Benchmark for HoPt3 (Pm-3m)

### Volume
| source | value | notes |
|---|---|---|
| BEEF-vdW | 17.69 Å³/atom | calculated |
| vdW-DF3-opt2 | 16.94 Å³/atom | calculated |
| vdW-DF-cx | 16.69 Å³/atom | calculated |
| r2SCAN+rVV10 | 16.7 Å³/atom | calculated |
| DFT (PBE) | 17.33 Å³/atom | calculated |
| AM05 | 16.48 Å³/atom | calculated |
| PBE+D3 | 16.72 Å³/atom | calculated |
| DFT (PBEsol) | 16.56 Å³/atom | calculated |
| r2SCAN meta-GGA | 16.93 Å³/atom | calculated |
| HSE06 hybrid DFT | 16.84 Å³/atom | calculated |
| BLYP | 18.42 Å³/atom | calculated |
| rVV10 | 17.93 Å³/atom | calculated |
| PBE0 | 16.85 Å³/atom | calculated |
| OFR2 | 16.68 Å³/atom | calculated |
| experiment | 16.78 Å³/atom | diffraction |

### Lattice constant a
| source | value | notes |
|---|---|---|
| DFT-LDA | 4.015 Å | calculated |
| PBE+D3 | 4.059 Å | calculated |
| revPBE+D3 | 4.039 Å | calculated |
| vdW-DF-cx | 4.057 Å | calculated |
| DFT (PBE) | 4.108 Å | calculated |
| PBE0 | 4.07 Å | calculated |
| AM05 | 4.039 Å | calculated |
| r2SCAN+D4 | 4.064 Å | calculated |
| rev-vdW-DF2 | 4.082 Å | calculated |
| r2SCAN meta-GGA | 4.076 Å | calculated |
| HSE06 hybrid DFT | 4.069 Å | calculated |
| r2SCAN+rVV10 | 4.058 Å | calculated |
| rVV10 | 4.155 Å | calculated |
| DFT (PBEsol) | 4.046 Å | calculated |
| experiment | 4.058 Å | ordered Cu3Au type |
| experiment | 4.064 Å | X-ray powder diffraction |